Simulation summary

Formula & Symmetry & Case & expt. & Method & Result \\
\hline
Cr3Si-type RhNb$_3$ & - & - & a = 5.132 Å & DFT (PBE) & cell length a 5.163 Å; volumetric mass density 9.210 g/cm^3; average nearest-neighbor distance 2.658 Å \\
NbLiS$_3$ & R3c & biaxially strained by +1.5% in the (0001) plane & - & DFT (PBE) & cell length a 6.417 Å; lattice parameter c 16.81 Å; volumetric mass density 3.257 g/cm^3; average nearest-neighbor distance 2.371 Å; shortest S–neighbor distance in the first coordination shell 2.319 Å; longest S–neighbour distance in the first coordination sphere 2.686 Å \\
NbTaCN & Pmm2 & biaxially strained by -1.2% in the (010) plane & - & DFT (PBEsol) & cell length a 2.817 Å; lattice constant b 2.997 Å; lattice parameter c 5.098 Å; volumetric mass density 11.57 g/cm^3; average nearest-neighbor distance 2.205 Å; shortest N–neighbor distance in the first coordination shell 2.216 Å \\
TaPb$_2$ScO$_6$ & Pmm2 & biaxially strained by +1% in the (001) plane & - & DFT (PBEsol) & cell length a 4.053 Å; lattice constant b 8.197 Å; lattice parameter c 4.122 Å; volumetric mass density 8.929 g/cm^3; average nearest-neighbor distance 2.056 Å; shortest Sc–neighbor distance in the first coordination shell 1.985 Å \\
Cd$_{13}$Fe & C2/m & -3% axial strain in the [010] direction & - & DFT (PBEsol) & cell length a 11.96 Å; lattice constant b 8.161 Å; lattice parameter c 5.813 Å; volumetric mass density 9.065 g/cm^3; average nearest-neighbor distance 2.857 Å; shortest Cd–neighbor distance in the first coordination shell 2.837 Å \\
chalcopyrite InAgS$_2$ & - & - & a = 5.82 Å (chalcopyrite, 300 K), density = 5 g/cm³ (chalcopyrite, low-temperature form) & r2SCAN meta-GGA & cell length a 5.897 Å; lattice parameter c 11.33 Å; volumetric mass density 4.836 g/cm^3; average nearest-neighbor distance 2.501 Å; shortest Ag–neighbor distance in the first coordination shell 2.562 Å; longest Ag–neighbour distance in the first coordination sphere 2.562 Å \\
Ru$_5$CoLu$_2$B$_4$ & Cmmm & biaxially strained by +2% in the (010) plane & - & DFT (PBEsol) & cell length a 5.544 Å; lattice constant b 8.980 Å; lattice parameter c 6.071 Å; volumetric mass density 10.52 g/cm^3; average nearest-neighbor distance 2.287 Å; shortest Co–neighbor distance in the first coordination shell 2.119 Å \\
Fe3Co & R-3m & - & - & DFT (PBE) & cell length a 2.483 Å; lattice parameter c 24.22 Å; volumetric mass density 8.721 g/cm^3; average nearest-neighbor distance 2.465 Å; shortest Co–neighbor distance in the first coordination shell 2.483 Å; longest Co–neighbour distance in the first coordination sphere 2.493 Å \\
Ti$_2$Gd$_2$O$_5$Se$_2$ & I4/mmm & - & - & PBE+U & cell length a 3.857 Å; lattice parameter c 24.14 Å \\
AlGa$_7$N$_8$ & Cm & -1.5% axial strain in the [010] direction & - & DFT (PBE) & cell length a 10.46 Å; lattice constant b 6.317 Å; lattice parameter c 5.580 Å; volumetric mass density 5.647 g/cm^3; average nearest-neighbor distance 1.940 Å; shortest N–neighbor distance in the first coordination shell 1.903 Å \\
NbTa$_2$PN$_2$ & Pm & - & - & r2SCAN meta-GGA & cell length a 5.534 Å; lattice constant b 2.991 Å; lattice parameter c 5.583 Å; volumetric mass density 10.63 g/cm^3; average nearest-neighbor distance 2.148 Å; conventional-cell β 119.7 degrees \\
Mo4S5SeTe2 & P3m1 & at 3 GPa & - & PBE+D3(BJ) & cell length a 3.216 Å; lattice parameter c 24.30 Å; volumetric mass density 6.700 g/cm^3; average nearest-neighbor distance 2.456 Å; shortest Se–neighbor distance in the first coordination shell 2.516 Å; longest Se–neighbour distance in the first coordination sphere 2.516 Å \\